| Compound | Symmetry | System | expt. | Method | Result |
|---|---|---|---|---|---|
| Na₃VOS₃ | Cmc2₁ | temperature: 300 | - | Boltzmann equation in PET-MAD, on a structure that the potential relaxed and DFT didn't | ratio of coherences' conductivity κ_C to total lattice thermal conductivity at 300 K (Boltzmann equation, machine-learned force field) 23.42 %; 4-phonon scattering normalised by total scattering for heat-transporting modes at 300 K (phonon Boltzmann equation, MLFF) 21.5 %; Λ at κ_cum/κ_L = 0.5 (MLP-based phonon BTE, 300 K) 7.9 nm; 300 K lattice thermal conductivity (LTC) along a from the Peierls–Boltzmann equation using a machine-learned potential 1.07 W/mK; lattice contribution to the thermal conductivity along b at 300 K (Boltzmann transport, ML interatomic potential) 0.89 W/mK; c-axis lattice thermal conductivity at 300 K from the Boltzmann transport equation with a machine-learned potential 1.41 W/mK |
| LiCu2VS4 | P-42m | temperature: 300 | - | r²SCAN | lattice thermal conductivity along [001] at 300 K obtained by solving the BTE with r2SCAN force constants 3.87 W/mK |
| YIr₃B | Pm3̄m | (221) surface | - | r²SCAN+rVV10 | specific surface energy 2.69 J m-2 |
| Tb₄Ga₂O₉ | P2₁/c | - | - | r²SCAN | energy relative to the most stable decomposition products 35 meV per atom |
| BaGeO₃ | P6₃cm | (213̄0) surface | - | r²SCAN | specific surface energy 0.79 J m-2 |
| trirutile Bi₂MgO₆ | - | - | optical gap 1.8 eV (at an unstated temperature, on a degenerate n-type polycrystal), optical gap 1.61 eV (diffuse reflectance) | r²SCANh | theoretical minimum vertical gap between the valence and conduction bands 0.97 eV; theoretical band gap with SOC 1.02 eV; ρ_calc 7.93 g/cm³; energy relative to the most stable decomposition products 21 meV per atom |
| Hf₄Zr₆Ir₉AuGe₂Sb₈ | Cm | - | - | DD-r²SCANH with spin-orbit coupling | DD-r²SCANH direct–fundamental gap difference E_g,dir − E_g 0.04 eV |
| Ca₂CuO₃ | Immm | - | volume 12.56 Å³/atom (diffraction) | r²SCAN+U | cell volume per atom 12.4 A^3/atom |
| SrPtSb2 | Cmcm | - | - | r²SCAN+rVV10 | cell volume per atom 26.6 A^3/atom |
| Li₂MgSn₂Te₄ | R3̄m | - | - | r²SCAN+rVV10 | ρ_calc 5.22 g/cm³; energy relative to the most stable decomposition products 60 meV per atom; cohesive energy E_c 3.13 eV per atom |
| BaSrMgP₂ | Cmc2₁ | (150) surface | - | r²SCAN+rVV10 | specific surface energy 0.82 J m-2 |
| CoMnSe₂ | P4̄m2 | - | - | HSE | theoretical band gap 2.51 eV |
| CsGaSi₇Te₁₂ | P1 | - | - | GGA-PBEsol | cell volume per atom 43.9 A^3/atom |
| BaNiO₃ | P6₃cm | temperature: 300 | - | Boltzmann equation in the hybrid HSE06 | direction-averaged lattice thermal conductivity κ_lat at 300 K from the HSE06 phonon BTE 14.05 W/mK; smallest eigenvalue of κ_lat (HSE06, phonon BTE, T = 300 K) 2.29 W/mK; κ_ph anisotropy ratio (max/min, 300 K, HSE06-BTE) 16.40; average phonon broadening relative to mode frequency at 300 K from the BTE with the HSE06 hybrid functional 1.45 %; off-diagonal fraction κ_OD/κ_L at 300 K from phonon Boltzmann transport at the HSE06 level 6.06 % |
| ZnGaGeN₃ | C222₁ | (031) surface | - | r²SCAN | specific surface energy 2.09 J m-2 |
| Bi4TaV3O16 | P2 | - | - | r²SCAN+U | bulk modulus B_0 97 GPa |